Simulation summary

Bi1 Ir1 O6 Pb2 (R-3, rhombohedral) by r2SCAN → E_form -1.1 eV atom⁻¹
InSb4S7 (P-3m1) by vdW-DF2 (remark: doubtful: it includes the strain energy of another functional's geometry) → E_form -0.3 eV atom⁻¹
Ag2 Cu1 K2 Pd1 S4 (Cm, monoclinic) by r2SCAN (remark: doubtful: the cell's symmetry or starting geometry may have kept it from a lower structure) → average volume per atom 21 A^3/atom
Ba5 Hf4 O13 (I4/mmm, tetragonal), uniaxial strain ε = -1% along [001] by r2SCAN → lattice constant a 4.171 Å, unit-cell parameter c 38.05 Å, D_calc 8.071 g/cm^3, mean nearest-neighbor separation 2.238 Å, shortest Hf–neighbor distance in the first coordination shell 2.057 Å, largest Hf–ligand distance in the first coordination shell 2.089 Å
NaLiRaSnSe4 (I-4) by PBEsol → average volume per atom 28 A^3/atom
C18H4Cl4As4S4 (P-1, triclinic), uniaxial strain ε = -1.5% along [001] by r2SCAN+D3(BJ) → calculated Eg 0.9 eV
Au5 Cd1 P1 (P4/mmm, tetragonal) by HSE06 → mean density of states in a window of roughly ±0.2 eV centred on EF 0.285 states/eV per atom
Al6 Co1 Pt1 Rh4 (P4/mmm, tetragonal) by r2SCAN → calculated Eg 0.0 eV
C6 Cr1 Si4 Zr1 (Pmm2, orthorhombic), uniaxial strain ε = -3% along [001] by r2SCAN-L → magnetic moment 0.2 μB/atom
Ga1 Se2 (P1, triclinic), uniaxial strain ε = +1.6% along [100] by r2SCAN → average volume per atom 26 A^3/atom
As1 Li3 S3 Te1 (R3m, rhombohedral) by MACE-MPA-0 (machine-learned potential) (remark: without LO-TO splitting) → ω_max(Γ) 437 1/cm
Ni4 Pt1 Rh5 (P3m1, trigonal) by PBEsol → mean density of states in a window of roughly ±0.2 eV centred on EF 1.827 states/eV per atom, near-EF spin polarization -19.59 %, largest local spin magnetic moment μ_spin 0.803 Bohr magnetons
Zr2Ir (I4/mcm) by PET-OMAD-S (machine-learned potential) → E_form -0.7 eV atom⁻¹
Pd1 Pt1 Si1 (F-43m, cubic) by r2SCAN → E_form -0.7 eV atom⁻¹
dibismuth triselenide (Bi2Se3) (P-421c, tetragonal) by r2SCAN → median photon energy of the optical transitions 3.182 eV
RbBi2NbSe6 (C2/m) by SevenNet-l3i5 (machine-learned potential) → E_form -0.6 eV atom⁻¹
Hf1 O3 Zn1 (R-3, rhombohedral) by HSE06 → calculated Eg 5.8 eV
Ir1 Mo2 O6 (P-3m1, trigonal), under 7.5 GPa by HSE06 (remark: not the ground state) → mean density of states in a window of roughly ±0.2 eV centred on EF 0.115 states/eV per atom, near-EF spin polarization 7.65 %, largest local spin magnetic moment μ_spin 1.417 Bohr magnetons
Fe5Ge2 (Ibam), -2% biaxial strain in the (001) plane by PBEsol → magnetic moment 1.2 μB/atom
ordered SnSe0.4Te0.6 (Immm, orthorhombic) by PBEsol → E_form -0.3 eV atom⁻¹
Cu1 Ir7 (Fm-3m, cubic) by vdW-DF-cx → mean density of states in a window of roughly ±0.4 eV centred on EF 1.230 states/eV per atom
antimonic oxide (Sb2O5) (C2/c, monoclinic) by HSE06 → calculated Eg 2.2 eV [experimental value: Sb2O5 (phase not stated): band gap = 3.0 eV (anodic passive film on the metal)]
C18H12N4 (P-1, triclinic), under 1 GPa by HSE06+D3 → average volume per atom 10 A^3/atom [experimental value: C18H12N4 (P-1) at ambient pressure: volume = 11.19 Å³/atom (295 K, diffraction)]
C6 Co1 Cs2 N6 Na1 (Fm-3m, cubic), (001) plane strained biaxially by +3.6% by DD-r2SCANH → calculated Eg 9.7 eV
wurtzite BeSe (P63mc) by PBEsol → directionally averaged hole effective mass (harmonic mean) 0.439 mₑ
Ge1 Ni1 Si1 Zr2 (C2/m, monoclinic), (001) plane strained biaxially by -1.2% by r2SCAN → largest Ni–ligand distance in the first coordination shell 2.438 Å, strain perpendicular to the (001) plane 0.993 %
Ga2 Pt4 Sc1 Ta1 (P-6m2, hexagonal), under 6 GPa by r2SCAN → average volume per atom 16 A^3/atom
Fe1 P1 Pd1 Pt4 (P4/mmm, tetragonal) by SevenNet-0 (machine-learned potential) → c44 48.59 GPa, Poisson's ratio νH in the Hill approximation 0.383, longitudinal wave speed cL in a polycrystal 4.194 km/s, polycrystalline transverse sound velocity 1.829 km/s, θD from the mean sound velocity 248.7 K
C14H6Br2O2 (P-1, triclinic), under 2 GPa by rVV10 (remark: doubtful) → directionally averaged hole effective mass (harmonic mean) 3.672 mₑ
Se3 Ta4 Te1 Ti4 (I4mm, tetragonal) by r2SCAN+D3(BJ) → D_calc 9.314 g/cm^3, mean nearest-neighbor separation 2.658 Å, lattice constant a 4.763 Å, first-shell ⟨d⟩ at the Ti site 2.956 Å
N6 Ta1 Ti1 Zr4 (Amm2, orthorhombic), (100) plane strained biaxially by -1% by PET-MAD-S 1.6 (machine-learned potential) → strain-induced change in total energy 3.843 meV per atom, average in-plane normal stress (+ tensile, − compressive) -5.582 GPa
Cu1 In1 Sb1 Se4 (Imma, orthorhombic) by r2SCAN+D4 → average volume per atom 24 A^3/atom